Task: estimate the PBEsol result for PtPd2NiGe4 (Pm) (+4.5% uniaxial strain along [001]).
Answer: mean atomic volume 15.5 Å3/atom

Task: estimate the r2SCAN result for Ti2N2O (P-3m1).
Answer: mean atomic volume 9.9 Å3/atom

Task: estimate the MACE-MPA-0 (machine-learned potential) result for orthorhombic Ni6Al5Si (nickel aluminum silicide) (Cmmm, No. 65).
Answer: mean atomic volume 11.8 Å3/atom

Task: estimate the PBEsol result for L21 Co2FeGa.
Answer: mean atomic volume 11.2 Å3/atom
In experiments on Co2FeGa (Fm-3m), the volume is 11.80 Å³/atom (diffraction).

Task: estimate the SevenNet-0 (machine-learned potential) result for tetragonal Sc-Ga compound Sc3Ga (I4/mmm, No. 139) (remark: doubtful: it relaxed to a cell whose proportions differ from the given one's by over 8%).
Answer: mean atomic volume 21.3 Å3/atom

Task: estimate the rev-vdW-DF2 result for monoclinic PdNiGe2 (palladium nickel germanide) (P2_1/m, No. 11).
Answer: mean atomic volume 15.4 Å3/atom

Task: estimate the PBEsol result for In2AlGaSe6 (P1) (+2.25% uniaxial strain along [001]).
Answer: mean atomic volume 26.8 Å3/atom

Q: What does r²SCAN+D3(BJ) give for orthorhombic SnTi3 (-4.5% biaxial strain parallel to (001))?
A: The mean atomic volume is 16.4 Å3/atom.

Task: estimate the PET-OMAD-S (machine-learned potential) result for rhombohedral GePb3Se4 (R-3m, No. 166).
Answer: mean atomic volume 26.6 Å3/atom

Task: estimate the PBEsol result for tetragonal V2CoIrSi2 (vanadium cobalt iridium silicide) (P-4m2, No. 115) (uniaxial strain ∥ [110]: -1%).
Answer: mean atomic volume 14.2 Å3/atom

Q: What does SevenNet-0 (machine-learned potential) give for tetragonal Ca2MgO7Si2 (P-42_1m, No. 113)?
A: The mean atomic volume is 13.2 Å3/atom.
Measurements on it find a volume of 12.82 Å³/atom (348 K, diffraction).

Q: What does HSE06 give for MnAlB (C2/m) (+1.2% biaxial strain in the (001) plane)?
A: The mean atomic volume is 10.3 Å3/atom.

Task: estimate the SOGGA result for cubic Br6GeSr (Fm-3m, No. 225).
Answer: mean atomic volume 40.6 Å3/atom

Q: What does r2SCAN give for cubic Al-Mo-Mn compound AlMo2Mn (F-43m, No. 216) (remark: not the ground state; doubtful)?
A: The mean atomic volume is 15.0 Å3/atom.

Task: estimate the r2SCAN result for orthorhombic ZrFe5B2 (zirconium iron boride) (Immm, No. 71).
Answer: mean atomic volume 11.2 Å3/atom

Q: What does r2SCAN give for triclinic Ba4Cu4SSe4Te (P-1, No. 2)?
A: The mean atomic volume is 25.9 Å3/atom.